DFT results

According to PET-OMat-S (machine-learned potential), chalcopyrite CuInSe2 [I-42d] has a V/N of 25 Å³ per atom. Measurements on CuInSe2 (I-42d) find a volume of 24.30 Å³/atom (293 K, diffraction).

According to PBE+D3, AlGaF6 [R-3] (+1.5% biaxial strain in the (0001) plane) has a V/N of 11 Å³ per atom.

At the GGA-PBE level, LiNbO₃ [C2/m, No. 12] shows a V/N of 12 Å³ per atom. As measured, LiNbO3 (R3c) has a volume of 10.62 Å³/atom (diffraction).

At the PET-OMat-S (machine-learned potential) level, Sc₅C₃N [P6₃mc, No. 186] shows a V/N of 16 Å³ per atom.

According to Stillinger-Weber (force field), 18R-ZnS has a V/N of 20 Å³ per atom. As measured, ZnS (8-layer polytype, P63mc) has a volume of 19.71 Å³/atom (diffraction).

According to GGA-PBEsol, CoNi₂Ge₆ [I4/mmm, No. 139] (biaxially strained by -0.5% in the (001) plane) has a V/N of 15 Å³ per atom.

At the MACE-MPA-0 (machine-learned potential) level, ordered W₀.₇₅Mo₀.₂₅Si₂ [P2/m, No. 10] shows a V/N of 14 Å³ per atom.

At the optB86b-vdW level, Cr₂CoPb [Fm3̄m, No. 225] shows a V/N of 15 Å³ per atom.

At the GGA-PBEsol level, ordered SnGe₀.₅Si₁.₅N₄ [Pm, No. 6] (biaxially strained by -2% in the (001) plane) shows a V/N of 12 Å³ per atom.

According to optB88-vdW, ordered PbS₀.₂Se₀.₄Te₀.₄ [R3m, No. 160] (biaxially strained by +1.2% in the (0001) plane) has a V/N of 32 Å³ per atom.

According to GGA-PBEsol, YHf2Zr [Pmm2] (+2.4% uniaxial strain along [001]) has a V/N of 24 Å³ per atom.

According to GGA-PBEsol, ZrNbCrN₃ [Imm2, No. 44] (biaxially strained by -2.25% in the (001) plane) has a V/N of 10 Å³ per atom.

At the GGA-PBE level, LuCo₄B [P6/mmm, No. 191] shows a V/N of 12 Å³ per atom.

According to MS2, Sr₂TiPbO₆ [Amm2, No. 38] has a V/N of 14 Å³ per atom.

According to r²SCAN, Ti₂Fe₄SnC [P4/mmm, No. 123] (biaxially strained by -3.6% in the (100) plane) has a V/N of 11 Å³ per atom.

At the MACE-MPA-0 (machine-learned potential) level, FeCo2Ni [Cmmm] shows a V/N of 11 Å³ per atom.

At the PET-OMat-S (machine-learned potential) level, RbFeZr₂O₆ [Amm2, No. 38] (remark: not the ground state) shows a V/N of 15 Å³ per atom.

At the GGA-PBE level, Ti₂VWSi₈ [C222, No. 21] (biaxially strained by -1% in the (001) plane) shows a V/N of 13 Å³ per atom.

According to GGA-PBE, Cs6ZnSnTe6 [Cm] has a V/N of 51 Å³ per atom.

According to SevenNet-0+D3(BJ) (machine-learned potential), ordered Ge₀.₂₅Si₀.₇₅O₂ [P321, No. 150] (ordered P321 structure with 12% unlike-atom pairs) has a V/N of 16 Å³ per atom.

According to GGA-PBEsol, ordered Sn₀.₅Ge₀.₂₅Si₀.₂₅ [P4̄m2, No. 115] (+1% axial strain in the [110] direction) has a V/N of 28 Å³ per atom.

According to LDA, GeScGaTe₄ [R3m, No. 160] has a V/N of 27 Å³ per atom.

According to GGA-PBEsol, Ba₂BiTaO₆ [R3̄, No. 148] (biaxially strained by -3% in the (101̄0) plane) has a V/N of 15 Å³ per atom.

According to MACE-MPA-0 (machine-learned potential), LiPt₇ [Fm3̄m, No. 225] has a V/N of 15 Å³ per atom. When it is measured, the volume is 14.41 Å³/atom (diffraction).

At the CHGNet 0.3.0 (machine-learned potential) level, ordered Sr₀.₅Ca₀.₅MnO₃ [P4/mmm, No. 123] (remark: not the ground state) shows a V/N of 11 Å³ per atom.

At the GGA-PBE level, TiMoCoAu [P4mm, No. 99] shows a V/N of 15 Å³ per atom.

At the SevenNet-0 (machine-learned potential) level, PbCaTi₂O₆ [I4̄2m, No. 121] shows a V/N of 12 Å³ per atom.

At the LDA level, RbGaO₂ [Fd3̄m, No. 227] shows a V/N of 18 Å³ per atom.

At the rev-vdW-DF2 level, Ca2Zr2Se3Te3 [Amm2] shows a V/N of 31 Å³ per atom.

At the r²SCAN level, ordered Mg₀.₂₅Zn₀.₇₅Se₀.₂₅Te₀.₇₅ [P3m1, No. 156] (pressure: 3 GPa) shows a V/N of 27 Å³ per atom.

According to PET-OMat-S (machine-learned potential), Ti₂WN₃ [P3̄m1, No. 164] has a V/N of 10 Å³ per atom.

At the GGA-PBEsol level, Sc₂AlBiO₆ [R3, No. 146] (biaxially strained by -2% in the (0001) plane) shows a V/N of 11 Å³ per atom.